First-principles data

- Al5ZnSc6 (Cmmm, orthorhombic), (0 1 0)-oriented surface, d_slab = 7.1 Å: DFT (PBEsol) work function 4.13 eV
- Li2MgTiO4 (I-4m2), (100) surface, 6.0 Å film: HSE06 hybrid DFT electron affinity 2.91 eV
- GaIn3P2Sb2 (Pm, monoclinic), neutral In monovacancy (site 1 of 3), 32-site supercell: r2SCAN meta-GGA mean outward shift of the defect site's first shell of neighbours -0.667 Å, largest shift of a host atom 2.482 Å
- Ir2HfMg (P4/mmm, tetragonal), (1 1 0)-oriented surface, d_slab = 4.5 Å: SCAN+rVV10 work function 4.47 eV
- Ca2Cu4ZnGe3 (P-4m2), Al substituting for Zn, 1 in 4: vdW-DF2 density of states within about 0.4 eV of the Fermi level 0.398 states/eV per atom
- CdMgS2 (R3m, rhombohedral), (11-20)-oriented surface, d_slab = 10.2 Å: r2SCAN meta-GGA electron affinity 3.66 eV
- IrSc5LuO12 (P1, triclinic): MACE-MPA-0+D3(BJ) (machine-learned potential) volume 11.6 Å³ per atom
- In3ScY2Se6 (C2/m, monoclinic), (0 1 0)-oriented surface, d_slab = 6.0 Å: r2SCAN meta-GGA surface energy 0.74 J/m²
- Si2CN4 (Pc, monoclinic), Mg substitutional on Si, 1 in every 8 substituted: r2SCAN meta-GGA substitution energy 4.46 eV
- MoTiTe4 (P-3m1, trigonal), Bi substitutional on Te (site 1 of 4), 1 in every 24 substituted: rev-vdW-DF2 density of states within about 0.4 eV of the Fermi level 0.498 states/eV per atom
- Cd2Zn2Se3Te (R3m), Cu substituting for Cd (site 1 of 2), 1 in 8: MACE-MPA-0 (machine-learned potential) substitution energy 0.90 eV
- Ga5In3Se6S2 (P3m1, trigonal), neutral S antisite on the Se site (site 1 of 6), 48-site supercell: r2SCAN+D3(BJ) theoretical widest gap near the Fermi level 0.929 eV, theoretical gap between filled and empty levels 0.929 eV
- tin monosulfide (SnS) (P4/nmm, tetragonal), (0 0 1)-oriented surface, d_slab = 17.2 Å: HSE06 hybrid DFT theoretical smallest direct gap 1.216 eV [experiment: bulk SnS (alpha-SnS, orthorhombic Pnma): smallest direct gap 1.3 eV (single crystal, 300 K, spectroscopic ellipsometry)]
- CuPd2As (Fm-3m, cubic), neutral Cu antisite on the As site, 32-site supercell: rev-vdW-DF2 density of states within about 0.4 eV of the Fermi level 0.466 states/eV per atom
- WTi2B2 (P4/mbm, tetragonal), (1 0 0)-oriented surface, d_slab = 12.0 Å: r2SCAN meta-GGA work function 3.88 eV
- LuH2O2Cl (P2_1/m, monoclinic), (0 1 0)-oriented surface, d_slab = 3.5 Å: HSE12 theoretical band gap 6.38 eV
- cubic cesium cadmium chloride: DD-RSH-CAM theoretical widest gap near the Fermi level 4.961 eV, theoretical gap between filled and empty levels 4.961 eV [experiment: CsCdCl3 (P63/mmc): optical gap 4.75 eV (optical absorption)]
- Ga2AgSe4 (P-42m, tetragonal), Li substitutional on Ag, 1 in every 4 substituted: r2SCAN meta-GGA density of states within about 0.4 eV of the Fermi level 0.415 states/eV per atom
- Ga4RhLaGe2 (P4/mmm, tetragonal): DFT-LDA volume 18.2 Å³ per atom
- SrNiSi (P213): HSEsol theoretical band gap 0.00 eV
- In3GaPAs3 (P3m1), (11-20) surface, 4.2 Å film: r2SCAN meta-GGA electron affinity 3.56 eV
- Ge2Si3 (C2/c, monoclinic), (1 1 0)-oriented surface, slab thickness 14.0 Å, H-passivated: DFT (PBEsol) theoretical band gap 0.88 eV
- Nb6IrSn (Pm-3), Pb substituting for Sn, 1 in 4: r2SCAN meta-GGA density of states within about 0.4 eV of the Fermi level 0.994 states/eV per atom
- GaCoTi2 (P4/mmm, tetragonal), (1 1 0)-oriented surface, d_slab = 5.9 Å: r2SCAN+rVV10 density of states within about 0.2 eV of the Fermi level 0.763 states/eV per atom
- silicon disulfide (SiS2) (P2_1/c, monoclinic), Pt substitutional on Si, 1 in every 12 substituted: vdW-DF-C09 (remark: doubtful: it includes the strain energy of another functional's geometry) substitution energy 3.32 eV
- Bi2In3Sr2 (C2/m, monoclinic), (1 0 0)-oriented surface, d_slab = 5.6 Å: MS1 (remark: doubtful: it includes the strain energy of another functional's geometry) surface energy 0.40 J/m²
- Sc4GeS3 (I4/mmm, tetragonal): SevenNet-0 (machine-learned potential) (remark: without LO-TO splitting) highest zone-center phonon frequency 273 cm⁻¹
- Mg3WN3 (Cmcm), (001) surface, 11.1 Å film: HSE06 hybrid DFT work function 3.17 eV
- CrNbTe5 (P2_1/m, monoclinic), (0 1 0)-oriented surface, d_slab = 5.7 Å: r2SCAN meta-GGA ionization potential 4.70 eV
- MgCe2Cu2 (P4/mbm), (100) surface, 3.9 Å film: LDA (VWN) density of states within about 0.2 eV of the Fermi level 4.387 states/eV per atom, spin polarisation near the Fermi level 74.71 %, largest spin moment on one atom 0.988 μB
- MgSbSe2Br (C2/m, monoclinic): r2SCAN meta-GGA hole mass (harmonic mean over directions) 1.610 m_e
- AlCuRhHf (F-43m, cubic), (1 1 0)-oriented surface, d_slab = 4.4 Å: r2SCAN meta-GGA surface energy 1.79 J/m²